Calculated properties

Compound; Symmetry; experimental value; Functional; Calculated minimum direct energy gap [eV]; Calculated band gap with SOC [eV]
indium telluride InTe; C2/m; "InTe (I4/mcm): band gap = 0.22 eV (polycrystal, optical absorption); InTe (tetragonal TlSe-type, I4/mcm): band gap = 0.4 eV (77 K, scanning tunnelling spectroscopy)"; HSE06; 1.38; 1.29